When Rb2WO4 (#63) is calculated with HSE06 hybrid DFT, the computed least direct gap is 6.05 eV. We ran HSE06 hybrid DFT on Ac2Br3ClF2 (#156) and found that its computed least direct gap is 5.53 eV. We ran HSE06 hybrid DFT on RbSn2F5 (#8) and found that its computed least direct gap is 3.34 eV. We ran HSE06 hybrid DFT on ordered GeI0.5Cl1.5 (#11) and found that its computed least direct gap is 2.99 eV. When Bi2Ga3Te6 (#164) is calculated with r2SCAN+rVV10, the computed least direct gap is 0.71 eV. When Au3NbSe4 (#215) is calculated with HSE06 hybrid DFT, the computed least direct gap is 1.88 eV. We ran HSE06 hybrid DFT on Be10P2Se7 (P42/nmc) and found that its computed least direct gap is 1.72 eV. We ran HSE06 hybrid DFT on Cs2TlIrBr6 (#186) and found that its computed least direct gap is 3.13 eV and its computed band gap with spin-orbit coupling is 2.85 eV. When K2Ti4O9 (#12) is calculated with HSE06 hybrid DFT, the computed least direct gap is 4.88 eV. As measured, K2Ti4O9 (C2/m) has a band gap of 3.54 eV (optical absorption edge). When K2BaW2O8 (R-3m) is calculated with HSE06 hybrid DFT, the computed least direct gap is 6.46 eV. We ran HSE06 hybrid DFT on K2Ge2O5 (#9) and found that its computed least direct gap is 4.66 eV. We ran r2SCAN+rVV10 on SiH (#11) and found that its computed least direct gap is 1.54 eV. When stibioclaudetite (SbAsO3) is calculated with HSE06 hybrid DFT, the computed least direct gap is 4.59 eV and the computed band gap with spin-orbit coupling is 4.47 eV. We ran HSE06 hybrid DFT on BiMnTe2I (#160) and found that its computed least direct gap is 1.91 eV. We ran HSE06 hybrid DFT on In2AsSeBr (#156) and found that its computed least direct gap is 0.82 eV, its density is 5.06 g/cm³ and its energy above competing phases is 70 meV/atom. We ran HSE06 hybrid DFT on Ca2WO2N2 (#74) and found that its computed least direct gap is 3.46 eV.